DFT results

- (010)-oriented M'-YTaO$_{4}$ surface, 16.6 Å thick layer: DFT (PBE) electron affinity (EA) 3.4 eV
- tetragonal PbHg$_{2}$Sn$_{2}$S$_{5}$ [No. 139]: r2SCAN+rVV10 (remark: doubtful: the cell's symmetry or starting geometry may have kept it from a lower structure) ΔH$_{f}$ -0.4 eV atom⁻¹
- L10 PdPt [No. 123]: EAM (force field) volume per atom 15 Å³/atom
- monoclinic AuCu$_{2}$Sn$_{3}$ [No. 12]: DFT (LDA) N(E) within ~0.4 eV of E$_{F}$ 0.333 states/eV per atom
- YCrO3 [Pnma], (100) surface, 11.2 Å film: DFT (r2SCAN) (remark: not the ground state) ionization potential (IP) 4.7 eV
- orthorhombic Nb$_{4}$CN$_{3}$ [No. 42], neutral Nb vacancy defect (Vac$_{\mathrm{Nb}}$) (next to 2 C and 4 N), 24-atom supercell: DFT (PBE) N(E) within ~0.4 eV of E$_{F}$ 0.328 states/eV per atom
- Ta, thin film exposing the (110) face, approximately 14 Å thick, with W on the outermost Ta sites: DFT (r2SCAN) N(E) within ~0.2 eV of E$_{F}$ 1.105 states/eV per atom
- tetragonal EuGa$_{4}$ [No. 139]: DFT (PBE) volume per atom 21 Å³/atom; vs experiment: volume = 20.94 Å³/atom (diffraction)
- (11$\bar{2}$0)-oriented wurtzite CdTe surface [No. 186], 11.7 Å thick layer: PBE+D3 ionization potential (IP) 5.3 eV; vs experiment: CdTe (F-43m): ionisation energy = 5.9 eV (sum of gap and electron affinity)
- MnP-type PdGe, Si substituting for Ge (Si$_{\mathrm{Ge}}$), 25% Si doping: DFT (PBE) lattice parameter a 5.839 Å, unit cell dimension b 3.512 Å, unit-cell edge length c 6.322 Å, average of the 8 shortest interatomic distances from the doping site 2.637 Å, ΔV$_{atom}$/V$_{atom}$ -2.289 %
- Mo$_{3}$Te$_{5}$Se, isolated sheet: DFT (PBE) (remark: doubtful) electron affinity (EA) 3.9 eV
- zinc blende ZnS, Se substituting for S (Se$_{\mathrm{S}}$), 1/16 substitution: DFT (PBEsol) lattice parameter a 5.375 Å, average of the 4 shortest interatomic distances from the doping site 2.415 Å, ΔV$_{atom}$/V$_{atom}$ 0.929 %
- trigonal Zn$_{3}$STe$_{2}$ [No. 156], Bi substituting for Te (Bi$_{\mathrm{Te}}$) (site 2 of 2), 12.5% Bi doping: DFT (PBEsol) (remark: doubtful: the moment doesn't fit the electron count, so bands are partly filled on this k-mesh) cell spin magnetic moment 0.556 μB, maximum site-projected spin moment 0.103 μB
- trigonal SiGe$_{3}$O$_{8}$ [No. 156]: r2SCAN+D3(BJ) volume per atom 20 Å³/atom
- tetragonal Ga$_{4}$AlAs$_{5}$ [No. 82]: DFT (PBEsol) ΔH$_{f}$ -0.3 eV atom⁻¹
- monoclinic GeSnSi$_{2}$O$_{8}$ [No. 10]: SevenNet-l3i5+D3(BJ) (machine-learned potential) ΔH$_{f}$ -2.1 eV atom⁻¹